Q: What does SevenNet-l3i5 (machine-learned potential) give for Mn2IrCo2PdGa2 (P-4m2) (at p = 2 GPa)?
A: The volume is 13.1 Å3/atom.

Task: estimate the r2SCAN result for Ir2CoNiSi2 (P3m1).
Answer: volume 12.1 Å3/atom

Q: What does HSE06 give for ordered Ta0.625Nb0.375N (Amm2)?
A: The volume is 10.5 Å3/atom.

Task: estimate the SCAN result for KGaS2 (I-42d).
Answer: volume 25.1 Å3/atom

Q: What does r2SCAN+D3(BJ) give for C6H11NO2 (Pna2_1) (at p = 2 GPa)?
A: The volume is 7.1 Å3/atom.

Task: estimate the r2SCAN result for Ba5In (P4/mmm).
Answer: volume 57.0 Å3/atom

Q: What does PBEsol give for IrPt4Ag3 (P3m1)?
A: The volume is 15.4 Å3/atom.

Q: What does PBEsol give for Sr3V2O8 (R-3m) (+0.75% uniaxial strain along [1-100])?
A: The volume is 13.9 Å3/atom.
In experiments on unstrained Sr3V2O8 (R-3m), the volume is 14.10 Å³/atom (diffraction).

Q: What does rigid-ion Morse (force field) give for Al4ZrTi2O12 (R-3) (uniaxially strained by -1.5% along [11-20])?
A: The volume is 9.6 Å3/atom.

Q: What does r2SCAN+D3(BJ) give for C2H4FNO (P-1)?
A: The volume is 8.5 Å3/atom.
Measurements on it find a volume of 9.67 Å³/atom (diffraction).

Q: What does PET-OMat-S (machine-learned potential) give for AsPO4 (I4_1/a) (at p = 6 GPa)?
A: The volume is 9.9 Å3/atom.
In the lab, AsPO4 (Pnma) at ambient pressure shows a volume of 12.71 Å³/atom (diffraction).

Q: What does SevenNet-0 (machine-learned potential) give for LiPt2 (Fd-3m)?
A: The volume is 17.2 Å3/atom.
Experimentally, LiPt2 (Fd-3m) has a volume of 18.29 Å³/atom (diffraction).

Task: estimate the HSE06 result for Rb8AgAuBr6 (Immm).
Answer: volume 43.8 Å3/atom

Q: What does PET-MAD-S 1.6 (machine-learned potential) give for ReB3 (R-3m) ((0001)-plane biaxial strain: +3%)?
A: The volume is 9.2 Å3/atom.

Q: What does PBEsol give for YAg2Ga2 (I4/mmm)?
A: The volume is 19.0 Å3/atom.

Task: estimate the r2SCAN result for HgZn2Cd2STe4 (P1).
Answer: volume 30.3 Å3/atom